Calculated properties

Within WC, Al2In (No. 164) (-3% (0001) biaxial strain, out-of-plane dimension fixed) is found to have a density of states within about 0.2 eV of the Fermi energy of 0.406 states/eV per atom, an average electron speed at the Fermi level of 12.84 10⁵ m/s, a strain energy of 17.73 meV/atom and an average in-plane stress (tensile positive) of -5.449 GPa.
Within TASK, y-yttrium disilicate ((001) plane strained biaxially by +2%) is found to have a calculated direct band gap of 7.636 eV.
As measured, unstrained Ba3V2O8 (rhombohedral, R-3m) has an optical gap of 4.0 eV (fundamental absorption boundary, optical absorption). Within DFT-LDA, barium orthovanadate (No. 166) (+2% (0001) biaxial strain, out-of-plane dimension fixed) is found to have a calculated direct band gap of 3.888 eV.
Within DFT-LDA, Sn2Ge5Te7 (No. 166) is found to have an average volume per atom of 27 Å^3/atom.
C18H16S2 (No. 14) was studied in r²SCAN+D3(BJ), where its calculated energy band gap equals 2.9 eV.
CuCo3CaB (No. 191) ((0001) plane strained biaxially by -0.75%) was studied in PET-OMat-S (machine-learned potential), where its average volume per atom equals 13 Å^3/atom.
Within DFT (PBEsol), Ta2IrGe2 (No. 12) is found to have a calculated energy band gap of 0.0 eV.
Ni3AgCuAl3 (Pmm2) was studied in SevenNet-0 (machine-learned potential), where its average volume per atom equals 13 Å^3/atom.
Within DFT (PBEsol), PbGe7 (No. 115) is found to have an average volume per atom of 25 Å^3/atom.
Within HSE06 hybrid DFT, RhV (No. 51) (at the lattice parameters of NbRh) is found to have a density of states within about 0.2 eV of the Fermi energy of 0.534 states/eV per atom, a spin polarization near the Fermi level of 31.86 % and a largest atomic spin magnetic moment of 2.310 μB.
Within r2SCAN meta-GGA, Li2RbBrCl2 (No. 71) (remark: doubtful) is found to have a directionally averaged hole effective mass (harmonic mean) of 1.542 m_0.
When unstrained Ag2SrSi2 (I4/mmm) is measured, the volume is 20.11 Å³/atom (diffraction). Ag2SrSi2 (No. 139) ((001) plane strained biaxially by +2%) was studied in r2SCAN meta-GGA, where its average volume per atom equals 21 Å^3/atom.